Simulation summary

Task: estimate the r2SCAN result for Li<sub>2</sub>ZnSi in P6<sub>3</sub>/mmc, no. 194.
Answer: average volume per atom 16 Å3/atom
As measured, Li2ZnSi (P-3m1) has a volume of 16.06 Å³/atom (diffraction).

Q: What does r2SCAN give for La<sub>2</sub>IrZn<sub>2</sub> in C2/m, no. 12?
A: The average volume per atom is 24 Å3/atom.

Task: estimate the r2SCAN+U result for Sr<sub>2</sub>PuHfO<sub>6</sub> in C2/m, no. 12.
Answer: average volume per atom 15 Å3/atom

Task: estimate the r2SCAN+rVV10 result for Tl<sub>2</sub>ErInI<sub>6</sub> in R3, no. 146.
Answer: average volume per atom 44 Å3/atom

Q: What does r2SCAN+U give for SrCuMg<sub>30</sub>O<sub>32</sub> in P4/mmm, no. 123?
A: The average volume per atom is 10 Å3/atom.

Task: estimate the r2SCAN+rVV10 result for CsKNaBi in P-3m1, no. 164.
Answer: average volume per atom 43 Å3/atom

Task: estimate the r2SCAN+rVV10 result for Cs<sub>8</sub>Br<sub>3</sub>Cl<sub>4</sub>F in C2/m, no. 12.
Answer: average volume per atom 42 Å3/atom

Q: What does r2SCAN+rVV10 give for Sc<sub>7</sub>CI<sub>12</sub> in R3, no. 146?
A: The average volume per atom is 31 Å3/atom.

Q: What does r2SCAN give for ZrNi<sub>3</sub>P<sub>2</sub> in C2/m, no. 12?
A: The average volume per atom is 13 Å3/atom.

Task: estimate the r2SCAN+U result for KCaPuBr<sub>6</sub> in P-31c, no. 163.
Answer: average volume per atom 38 Å3/atom

Q: What does r2SCAN give for ScFePt<sub>2</sub> in P4/mmm, no. 123?
A: The average volume per atom is 15 Å3/atom.

Q: What does r2SCAN+rVV10 give for NpSe<sub>2</sub>Br<sub>2</sub> in C2/m, no. 12?
A: The average volume per atom is 31 Å3/atom.

Task: estimate the r2SCAN result for TiPt2Cu2 in C2/m.
Answer: average volume per atom 14 Å3/atom

Task: estimate the r2SCAN result for RbRuAsO<sub>6</sub> in P312, no. 149.
Answer: average volume per atom 15 Å3/atom

Q: What does r2SCAN+rVV10 give for KLiS5 in P-1?
A: The average volume per atom is 23 Å3/atom.

Task: estimate the r2SCAN result for Y2Rh2Sn in C2/c.
Answer: average volume per atom 21 Å3/atom

Q: What does r2SCAN+rVV10 give for CsRb<sub>2</sub>InBi<sub>2</sub> in Ibam, no. 72?
A: The average volume per atom is 47 Å3/atom.

Q: What does r2SCAN give for Cs<sub>2</sub>TlLaF<sub>6</sub> in P2<sub>1</sub>/c, no. 14?
A: The average volume per atom is 24 Å3/atom.

Q: What does r2SCAN give for Y<sub>2</sub>CuO<sub>4</sub> in Cmce, no. 64?
A: The average volume per atom is 12 Å3/atom.

Q: What does r2SCAN give for Sc<sub>5</sub>Zr<sub>5</sub>As<sub>6</sub> in Amm2, no. 38?
A: The average volume per atom is 20 Å3/atom.

Task: estimate the r2SCAN result for Y<sub>2</sub>NbRh<sub>5</sub>Zn<sub>2</sub> in P4/mbm, no. 127.
Answer: average volume per atom 17 Å3/atom

Q: What does r2SCAN+U give for AlV<sub>2</sub>F<sub>9</sub> in P-3m1, no. 164?
A: The average volume per atom is 14 Å3/atom.

Q: What does r2SCAN+rVV10 give for C2H6O6Sr in P212121?
A: The average volume per atom is 10 Å3/atom.

Q: What does r2SCAN give for Nb<sub>2</sub>PtS<sub>5</sub> in C2/m, no. 12?
A: The average volume per atom is 19 Å3/atom.

Q: What does r2SCAN give for WRu<sub>2</sub>Zn in P4/mmm, no. 123?
A: The average volume per atom is 14 Å3/atom.

Q: What does r2SCAN give for Sr<sub>5</sub>CaZn<sub>4</sub> in P4/mmm, no. 123?
A: The average volume per atom is 33 Å3/atom.

Q: What does r2SCAN give for MnInZrSe<sub>3</sub> in Cmcm, no. 63?
A: The average volume per atom is 24 Å3/atom.

Q: What does r2SCAN give for VFe<sub>2</sub>Ru in F-43m, no. 216?
A: The average volume per atom is 13 Å3/atom.

Q: What does r2SCAN give for RbNp(PO<sub>4</sub>)<sub>2</sub> in C2/m, no. 12?
A: The average volume per atom is 17 Å3/atom.

Q: What does r2SCAN give for Ni<sub>4</sub>Ge<sub>3</sub>Te in Pmm2, no. 25?
A: The average volume per atom is 15 Å3/atom.

Q: What does r2SCAN give for Pd<sub>6</sub>SnTe in P4/mmm, no. 123?
A: The average volume per atom is 16 Å3/atom.

Q: What does r2SCAN give for LiSn2SeS3 in R-3m?
A: The average volume per atom is 23 Å3/atom.